Calculated properties

Compound, Symmetry, System, measured, Method, Remark, Result
Pb3CdSSe3, "Imm2, orthorhombic", biaxially strained by +0.5% in the (001) plane, -, HSE12, -, theoretical bandgap energy 1.55 eV
RuBiSe, P21/c, -, -, r2SCAN+D3(BJ)-ATM, doubtful: it includes the strain energy of another functional's geometry, ΔE_f -0.32 eV atom⁻¹
Sr2Cu2NiO2Se2, "I4/mmm, tetragonal", -, -, r2SCAN, without LO-TO splitting, ω_max(Γ) 518 1/cm
Ca3Al2O6, I4/mmm, -, "Ca3Al2O6 (cubic, Pa-3): refractive index 1.71 (at 589 nm, light microscopy)", r2SCAN, -, softest optical mode frequency at q = 0 (negative if unstable) 129.8 1/cm; mean electronic dielectric constant ε_∞ 3.379; isotropically averaged refractive index n(λ → ∞) 1.838; birefringence (n_e − n_o) 0.028
SrAg2SiS4, "I222, orthorhombic", -, -, HSE06, without LO-TO splitting, ω_max(Γ) 522 1/cm
ZrSHCl, "R3m, rhombohedral", -, -, r2SCAN+D3(BJ), -, volume 16.9 Å³/atom
hafnium aluminum boride Hf3Al2B4, "R32, rhombohedral", [1-100] axis strained uniaxially by -0.8%, -, PET-OMAD-S (machine-learned potential), -, volume 12.2 Å³/atom
La2PtSe, P4/mmm, -, -, MACE-MPA-0 (machine-learned potential), without LO-TO splitting, ω_max(Γ) 133 1/cm
intermetallic MnCoNiTl, "F-43m, cubic", -, -, PET-OMat-S (machine-learned potential), -, modulus of rigidity (Hill average) 42.37 GPa; Young's modulus (Voigt–Reuss–Hill average) 113.5 GPa; elastic stiffness coefficient c11 141.6 GPa; elastic stiffness coefficient c12 106.3 GPa; elastic stiffness coefficient c44 75.07 GPa; Poisson's ratio (Voigt–Reuss–Hill average) 0.340
yttrium lutetium vanadium oxide YLuV2O8, "I-4, tetragonal", -, -, PET-OMat-S (machine-learned potential), -, modulus of rigidity (Hill average) 56.91 GPa; Young's modulus (Voigt–Reuss–Hill average) 150.9 GPa; elastic stiffness coefficient c11 247.2 GPa; elastic stiffness coefficient c12 116.2 GPa; elastic stiffness coefficient c13 95.34 GPa; elastic stiffness coefficient c33 202.3 GPa
BiSbIn2O6, "Pmn2_1, orthorhombic", -, -, r2SCAN, -, a-axis length 8.063 Å; b 6.117 Å; unit cell dimension c 5.519 Å; ρ 8.008 g/cm^3; mean nearest-neighbour (NN) spacing 2.109 Å; distance from bismuth to the closest atom in its first coordination shell 2.147 Å
Cu2CdGeS2Se2, Fmm2, "-3.6% biaxial strain in the (001) plane, other dimensions held", -, HSE06, -, theoretical bandgap energy 1.50 eV
SnPAsO6, "P312, trigonal", -, -, HISS, -, theoretical lowest direct band-gap energy E_dir 4.763 eV; harmonic mean of the directional hole effective masses 0.527 mₑ; modulus of rigidity (Hill average) 71.41 GPa; Young's modulus (Voigt–Reuss–Hill average) 185.9 GPa; elastic stiffness coefficient c11 361.1 GPa; elastic stiffness coefficient c12 138.1 GPa
intermetallic LaPd2Ga, "R-3m, rhombohedral", -, -, SCAN+rVV10, -, ΔE_f -0.90 eV atom⁻¹
ordered Cd2PbSe1.5S0.5Te, "C2, monoclinic", -, -, SevenNet-l3i5 (machine-learned potential), without LO-TO splitting, ω_max(Γ) 218 1/cm
SrIn2O4, Cmcm, -, -, BLYP, doubtful: it includes the strain energy of another functional's geometry, ΔE_f -1.97 eV atom⁻¹
zinc germanide Zn3Ge, "Pm-3m, cubic", -, -, HSE06, -, theoretical bandgap energy 0.00 eV
L12 Ni3Ge, "Pm-3m, cubic", "(111)-plane biaxial strain: -4.5%, cell clamped out of plane", -, r2SCAN, -, softest optical mode frequency at q = 0 (negative if unstable) 190.6 1/cm
cesium potassium bromide CsK2Br3, "P-3m1, trigonal", -, -, r2SCAN, -, volume 40.0 Å³/atom
InNbO4, Pnc2, +1.2% biaxial strain in the (001) plane, -, DD-r2SCANH, -, theoretical bandgap energy 5.45 eV
yttrium nickel zinc silicide Y2NiZnSi2, "Pmm2, orthorhombic", -, -, HSEsol, -, theoretical bandgap energy 0.00 eV
ordered SrAgSi0.5Ge0.5, "P4mm, tetragonal", -, -, r2SCAN, -, ρ 5.498 g/cm^3; mean nearest-neighbour (NN) spacing 2.872 Å; a-axis length 4.537 Å; unit cell dimension c 7.215 Å; ⟨d⟩ from the Ag site to its 4 NNs 2.704 Å
Ca3WO6, P21/c, -, -, HSEsol+SOC, -, theoretical lowest direct band-gap energy E_dir 4.893 eV
ordered In0.5Ga2.5BP4, "R3m, rhombohedral", -, -, PBEsol, -, softest optical mode frequency at q = 0 (negative if unstable) 39.22 1/cm
sphalerite ZnTe, -, "[110], [001] shear strain component = +2.25%", -, r2SCAN, -, E(ε) − E(0) 1.554 meV per atom; shear stress τ 0.760 GPa
aluminum gallium selenide AlGaSe5, "I-4, tetragonal", at p = 2 GPa, -, r2SCAN, -, static ε_r 21.3
molybdenum arsenide MoAs2, "C2/m, monoclinic", biaxially strained by +0.8% in the (001) plane, unstrained MoAs2 (C2): volume 16.77 Å³/atom (diffraction), HISS, -, volume 16.5 Å³/atom
Sr2Cr2OSe2F2, "I4/mmm, tetragonal", at p = 12 GPa, -, PBEsol, -, net magnetic moment μ 0.37 μB per atom
wurtzite ZnS, P63mc, "+2% biaxial strain in the (10-10) plane, other dimensions held", -, r2SCAN, -, E(ε) − E(0) 8.348 meV per atom; direction-averaged in-plane stress σ_ip (positive for tension) 3.452 GPa
intermetallic Ni2PtPd, "P4/mmm, tetragonal", -, -, MACE-MPA-0 (machine-learned potential), -, softest optical mode frequency at q = 0 (negative if unstable) 120.6 1/cm
molybdenum nitride MoN2, "Fd-3m, cubic", -, -, PBEsol, -, volume 25.4 Å³/atom
thallium copper niobium sulfide TlCu2NbS4, "Ama2, orthorhombic", -, -, PBEsol, doubtful, m_e* 1.08 mₑ